DFT results

formula	space group	case	functional	result	lab value
AgInCu	#11	on the lattice of CuInSn	DFT (PBEsol)	density of states within about 0.2 eV of the Fermi energy 0.356 states/eV per atom; Drude plasma energy ħω_p averaged over directions 6.977 eV; ⟨ρλ⟩ (orientational average) 10.61 10⁻¹⁶ Ω m²	-
AlCuO2	#122	-	r2SCAN+D3(BJ)-ATM	cell volume per atom 10.8 Å^3/atom	AlCuO2 (R-3m): volume 10.04 Å³/atom (diffraction)
Mg2Si2GeO8	C2	-	r2SCAN+D3(BJ)-ATM	static ε_r 9.2	-
HfVS3Se	#156	-	r2SCAN+D3(BJ)	density of states within about 0.2 eV of the Fermi energy 0.250 states/eV per atom; spin polarisation of the electronic states near the Fermi level 86.50 %; elastic constant C11 -1.76 GPa; elastic constant C12 163.1 GPa; elastic constant C13 8.18 GPa; elastic constant C33 40.69 GPa	-